Computed values

| compound | symmetry | case | functional | remark | result | measured |
|---|---|---|---|---|---|---|
| trigonal InAl₂NAs₂ | P3m1, No. 156 | - | DFT (PBEsol) | - | bulk modulus K 83 GPa | - |
| NSe2O | P-1 | - | HSE06+D3(BJ) | - | calculated energy gap 1.68 eV | - |
| O1-NiO₂ | P3̄m1, No. 164 | +1.5% uniaxial strain along [1-100], other dimensions held | DFT-LDA | - | E_strained − E_unstrained 2.443 meV per atom; uniaxial stress (+ tensile, − compressive) 5.853 GPa | - |
| cubic CdSe | Fm3̄m, No. 225 | +2.4% biaxial strain in the (110) plane | vdW-DF-cx | - | volume 23.4 Å³ per atom | unstrained CdSe (P63mc): volume 28.05 Å³/atom (diffraction) |
| VPd3 | Pm-3m | - | r2SCAN meta-GGA | not the ground state | softest optical mode frequency at q = 0 (negative if unstable) 133.7 cm-1 | - |
| rhombohedral AlSe | R3̄m, No. 166 | - | DFT-LDA | without LO-TO splitting | ω_max(Γ) 460 cm-1 | - |
| MoPd2Ir | Cmcm | - | r²SCAN+SOC | - | N(E) within ~0.4 eV of E_F 0.782 states/eV per atom; E_mix (ref. MoIr₃ and MoPd₃, both P63/mmc) 43.83 meV per atom | - |
| cubic Sc₃GaPb | Pm3̄m, No. 221 | - | DFT (PBEsol) | without LO-TO splitting | ω_max(Γ) 353 cm-1 | - |
| orthorhombic Ca₂PN₃ | Cmc2₁, No. 36 | - | evGW@r²SCAN | - | calculated direct band gap 4.498 eV | - |
| monoclinic Sb₃AlNAs₃ | Cm, No. 8 | -3% biaxial strain in the (001) plane | DFT (PBEsol) | - | maximum first-shell bond length around aluminum 1.855 angstrom; strain perpendicular to the (001) plane 2.832 % | - |
| KPN2 | Fd-3m | - | r2SCAN meta-GGA | - | calculated direct band gap 3.211 eV | - |
| hexagonal ZrPtGa | P6₃/mmc, No. 194 | +1.5% uniaxial strain along [11-20] | r²SCAN+SOC | - | N(E) within ~0.2 eV of E_F 0.536 states/eV per atom; uniaxial stress (+ tensile, − compressive) 3.180 GPa | - |
| LaFBr2 | P63/mmc | -0.75% uniaxial strain along [11-20] | r²SCAN+rVV10 | - | volume 26.6 Å³ per atom | - |
| monoclinic Sn₂PbSi₅ | Cm, No. 8 | - | DFT-LDA | - | volume 24.4 Å³ per atom | - |
| trigonal CaSc₂Te₃ | P3̄m1, No. 164 | - | r2SCAN meta-GGA | - | volume 27.5 Å³ per atom | - |
| trigonal ordered TiS₁.₅Se₀.₅ | P3̄m1, No. 164 | on the lattice of Hf2S3Se | r²SCAN+D3(BJ) | - | mean distance to the closest neighbouring atom 2.496 angstrom; Ti-site bond length averaged over the 6 nearest neighbours 2.507 angstrom | - |
| rhombohedral WS₂ | - | +1% uniaxial strain along [11-20] | r²SCAN+rVV10 | - | volume 18.2 Å³ per atom | unstrained WS2 (R3m): volume 17.74 Å³/atom (diffraction) |
| tetragonal LiCaAs | P4/nmm, No. 129 | - | MS-B86bl | - | electron band mass 0.22 m_e | - |
| Ti2Rh | I4/mmm | - | rev-vdW-DF2 | - | softest optical mode frequency at q = 0 (negative if unstable) 173.0 cm-1 | - |
| hexagonal ScAgAl | P6̄m2, No. 187 | - | HSE06 hybrid DFT | - | elastic stiffness c13 50.18 GPa; elastic stiffness c33 121.8 GPa; elastic stiffness c44 49.46 GPa; Poisson's ratio (Voigt–Reuss–Hill average) 0.246; v_L (polycrystal) 5.506 km s⁻¹; polycrystalline shear wave velocity 3.197 km s⁻¹ | - |
| orthorhombic Rb₂K₃AuO₂Te | Pmm2, No. 25 | - | DFT-LDA | doubtful | electron band mass 0.91 m_e | - |
| tetragonal NbVF₆ | I4/mmm, No. 139 | +1% uniaxial strain along [110], other dimensions held | DFT-LDA | - | N(E) within ~0.4 eV of E_F 0.558 states/eV per atom; largest atomic spin magnetic moment 2.224 μ_B | - |
| hexagonal Mg₂ZnS₃ | P6₃/mcm, No. 193 | - | DFT (PBEsol) | - | volume 18.5 Å³ per atom | - |
| Pb4SnS3TeSe | Imm2 | - | DFT-LDA | doubtful: the gap is so narrow that the bands may be crossed or inverted | calculated energy gap 0.02 eV | - |
| trigonal Ni₂CuAl₂ | P3m1, No. 156 | - | EAM (force field) | without LO-TO splitting | ω_max(Γ) 320 cm-1 | - |
| reidite (ZrSiO₄) | I4₁/a, No. 88 | - | PET-OMAD-S+D3(BJ) (machine-learned potential) | without LO-TO splitting | ω_max(Γ) 883 cm-1 | highest zone-centre phonon 887 cm⁻¹ (298 K, Raman) |
| tetragonal Mg₂GeO₄ | I4̄2m, No. 121 | - | MACE-MPA-0 (machine-learned potential) | - | formation enthalpy -2.42 eV per atom | - |
| rhombohedral Mg₃InGaO₆ | R3m, No. 160 | - | HSE06 hybrid DFT | - | calculated energy gap 3.79 eV | - |
| SrNiSi2 | R-3m | - | r2SCAN meta-GGA | - | room-temperature resistivity 15.6 μΩ·cm | - |
| monoclinic CuBr₃ | C2/m, No. 12 | - | HSE06+D3(BJ) | doubtful: the cells may differ in a second way, such as a distortion that only some of them made, so their differences needn't come from the stated change; without LO-TO splitting | ω_max(Γ) 316 cm-1 | - |
| monoclinic WTiN | P2/m, No. 10 | - | r2SCAN meta-GGA | - | volume 12.1 Å³ per atom | - |
| rhombohedral LaFeO₃ | R3̄c, No. 167 | - | DFT-LDA | - | net magnetic moment μ 0.79 μB per atom | LaFeO3 (orthorhombic perovskite, Pnma): saturation moment per atom 0.0088 μB (single crystal, in a saturating field, weak ferromagnetic moment of canted antiferromagnet, bulk) |